Task: estimate the SCAN0 result for AlNbO₄ (aluminium niobate) in P2/c, no. 13 (+2% biaxial strain in (100), no Poisson relaxation).
Answer: calculated smallest direct gap 5.828 eV

Q: What does r2SCAN-L give for BaCaBiH in P-6m2, no. 187?
A: The calculated smallest direct gap is 0.842 eV.

Task: estimate the PBEsol0 result for Ti₂Sn₃S₄Se₆ in P3m1, no. 156.
Answer: calculated smallest direct gap 0.983 eV

Task: estimate the rSCAN result for BiNO2F6 in Cmmm (at 3 GPa).
Answer: calculated smallest direct gap 3.959 eV

Q: What does r2SCAN give for Na₂NiSnTe₄ in I-4, no. 82 (remark: doubtful: the gap is so narrow that the bands may be crossed or inverted)?
A: The calculated smallest direct gap is 0.127 eV.

Q: What does r2SCAN+SOC give for RbLaSnBr₆ in P312, no. 149?
A: The calculated smallest direct gap is 3.323 eV.

Task: estimate the r2SCAN result for Rb2NbO3F in I4mm.
Answer: calculated smallest direct gap 2.938 eV

Task: estimate the SCAN+rVV10 result for Mg3ZnO4 in Pmmm (at 8 GPa).
Answer: calculated smallest direct gap 4.642 eV

Q: What does HSE06 give for ordered Mg₀.₂Cd₀.₈S₀.₂Se₀.₈ in Imm2, no. 44?
A: The calculated smallest direct gap is 1.872 eV.

Task: estimate the LC-ωPBE result for SiP in C2/m.
Answer: calculated smallest direct gap 6.056 eV
Experimentally, SiP (Cmc21) has a band gap of 1.71 eV.

Task: estimate the HSE06 result for PtSBr₂ in P2₁/m, no. 11.
Answer: calculated smallest direct gap 2.212 eV

Q: What does mBJ give for Zn₃S₂Se in R3m, no. 160 (+4.5% (0001) biaxial strain)?
A: The calculated smallest direct gap is 3.072 eV.

Task: estimate the HSE06 result for CsMgAs in P4/nmm, no. 129.
Answer: calculated smallest direct gap 1.930 eV

Q: What does PBE0 give for MgZn₅Se₆ in P3m1, no. 156?
A: The calculated smallest direct gap is 3.221 eV.

Q: What does GW (G0W0@HSE06) give for ordered In₀.₅Al₀.₂₅Ga₀.₂₅Te in I-42m, no. 121?
A: The calculated smallest direct gap is 0.568 eV.

Q: What does PBE0 give for β-gallium monosulfide in P6₃/mmc, no. 194?
A: The calculated smallest direct gap is 3.431 eV.
Experiment gives it a smallest direct gap of 3.05 eV (hexagonal).

Task: estimate the r2SCAN+SOC result for ordered CaSe₀.₂₅Te₀.₇₅ in Cmmm, no. 65.
Answer: calculated smallest direct gap 1.702 eV

Task: estimate the HSE06 result for Y₂Hf₂O₇ (yttrium hafnate) in C2/m, no. 12.
Answer: calculated smallest direct gap 6.150 eV

Q: What does revM11 give for ZrGeO₄ (zirconium orthogermanate) in Cmmm, no. 65 (-0.75% (010) biaxial strain)?
A: The calculated smallest direct gap is 8.992 eV.

Q: What does HISS give for In₂AlBAs₄ in Amm2, no. 38?
A: The calculated smallest direct gap is 0.500 eV.

Task: estimate the B3PW91 result for Na₂YBiSe₄ in P2/m, no. 10.
Answer: calculated smallest direct gap 2.852 eV

Task: estimate the vdW-DF2 result for Mg4SSe3 in Pm-3m.
Answer: calculated smallest direct gap 1.783 eV

Task: estimate the HSE06+D3 result for TeAsBr in P3m1.
Answer: calculated smallest direct gap 1.595 eV

Q: What does revPBE0 give for ordered Sn₀.₅Si₀.₅S₂ in I-4, no. 82 (keeping the GeSiS₄ lattice)?
A: The calculated smallest direct gap is 4.084 eV.